compound	space group	system	functional	remark	result	experimental value
magnesium mercury oxide (MgHgO10)	#12	-	PBEsol	-	theoretical density 4.766 g/cc; mean nearest-neighbour (NN) spacing 1.656 angstrom; a-axis lattice constant 7.309 angstrom; lattice parameter b 5.421 angstrom; lattice parameter c 6.943 angstrom; lattice angle β of the conventional cell 102.9 deg	-
BiMg3PAs2	#187	at 1 GPa	PBE	-	computed band-gap energy 0.00 eV	-
GaTlSSe	#187	-1% uniaxial strain along [1-100]	PET-OMAD-S+D3(BJ) (machine-learned potential)	-	total energy per atom referenced to zero strain 0.446 meV atom⁻¹; stress along the uniaxial loading direction (positive for tension) -0.629 GPa	-
AgAsBr4	#10	at 1 GPa	PBE	-	computed band-gap energy 0.85 eV	-
CuZnO2	P-4m2	+3% biaxial strain in the (001) plane, other dimensions held	LDA	-	density of electronic states g(E) within roughly 0.2 eV on either side of the Fermi level 0.643 states/eV per atom; mean in-plane stress σ_∥ (positive = tensile) 9.248 GPa	-
lithium niobium bismuth oxide (Li2NbBiO6)	#146	-	HSE06@PBE	-	computed band-gap energy 2.94 eV	-
intermetallic Ta4Co7Cu	#12	-	MACE-MPA-0 (machine-learned potential)	-	lowest zone-center optical phonon frequency (negative if imaginary) 49.42 cm^-1	-
Bi2TeI	#166	-	HSE06+D3(BJ)	doubtful: the step to a band edge, which was taken from another method's bands, may not hold here	computed direct band gap 0.211 eV	-
SnSi3Ge4	#115	-	GFN1-xTB (tight binding)	-	volume per atom 24.2 Å^3/atom	-
ZnMgGe2O4	#6	-	PBE0@PBE	-	computed direct band gap 4.267 eV	-
calcite-type magnesium carbonate	-	-	PBE	-	low-frequency dielectric constant 7.0	static permittivity 8.1 (291 K, at 0.2 MHz)
MgGe2SnTe5	P3m1	-1.5% uniaxial strain along [0001]	rev-vdW-DF2	-	density of electronic states g(E) within roughly 0.2 eV on either side of the Fermi level 0.583 states/eV per atom; total energy per atom referenced to zero strain 0.642 meV atom⁻¹; stress along the uniaxial loading direction (positive for tension) -0.552 GPa	-
hafnium disulphide (HfS2)	#205	-	PET-MAD-S 1.6+D3(BJ) (machine-learned potential)	-	energy relative to the 1T phase 239.6 meV atom⁻¹	-
Co3Pd4Sn4	P3m1	-	revTPSS	-	density of electronic states g(E) within roughly 0.4 eV on either side of the Fermi level 0.754 states/eV per atom; DOS spin polarization near E_F 0.28 %; maximum site-projected spin moment 1.161 μB	-
strontium rhenium hydride (Sr3ReH7)	#194	-3% uniaxial strain along [0001]	PBEsol	-	electron effective mass m* 0.92 m_0	-
intermetallic MnFeCo	#107	+2.25% shear strain between [100] and [001]	MEAM (force field)	-	total energy per atom referenced to zero strain 1.395 meV atom⁻¹; shear stress τ 1.700 GPa	-
indium(III) fluoride (InF3)	#167	-	PBE0	-	computed direct band gap 6.916 eV	band gap 8.2 eV
NbSrO2Se	#123	-	MACE-MPA-0 (machine-learned potential)	-	bulk modulus B_0 100 GPa	-
bismuth(III) telluride (Bi2Te3)	-	two-dimensional crystal	HSE06@PBE	-	computed direct band gap 1.662 eV	-
indium silver oxide (InAg3O2)	#67	-	PBEsol	-	density of electronic states g(E) within roughly 0.4 eV on either side of the Fermi level 0.134 states/eV per atom	-
Si2GeN4	#1	-0.5% uniaxial strain along [010]	GFN1-xTB (tight binding)	-	volume per atom 11.9 Å^3/atom	-
nickel niobate (NiNb2O6)	#136	-	PBEsol	-	maximum site-projected spin moment 1.507 μB	-
tungsten diarsenide (WAs2)	#139	-	rev-vdW-DF2	-	volume per atom 18.6 Å^3/atom	-
Mg3O2Se	#164	on the lattice of Mg3O2S	SevenNet-0 (machine-learned potential)	-	bulk modulus B_0 147 GPa	-
strontium lead titanium oxide (SrPbTi2O6)	#123	+1% biaxial strain in the (001) plane	r2SCAN	-	out-of-plane strain ε_⊥ for the (001) orientation -0.685 %	-
barium zirconium titanium oxide (Ba2ZrTiO6)	#123	-0.8% biaxial strain in the (110) plane	AM05	-	computed band-gap energy 2.12 eV	unstrained Ba2ZrTiO6 (alloy, Pm-3m): band gap 3.3 eV (diffuse reflectance)
SiGeO4	#65	-	LAK	-	volume per atom 8.6 Å^3/atom	-
MoWSe4	P-6m2	-	PBE+D3(BJ)	-	computed band-gap energy 0.78 eV	Mo0.5W0.5Se2 (monolayer, P63/mmc): optical gap 1.57 eV (monolayer, 300 K, photoluminescence)
cadmium zinc oxide (CdZnO2)	#160	-	PET-OMat-S (machine-learned potential)	-	volume per atom 14.6 Å^3/atom	-
MnMgSSe	#160	-	MACE-MPA-0 (machine-learned potential)	not the ground state	E_form -0.88 eV/atom	-
scandium niobate (ScNbO4)	#115	-	GW (G₀W₀@PBE)	-	computed direct band gap 3.210 eV	ScNbO4 (monoclinic wolframite-type, P2/c): band gap 4.8 eV (powder, UV-vis diffuse reflectance)
GeBiGaS4	#160	-	rev-vdW-DF2	-	volume per atom 21.8 Å^3/atom	-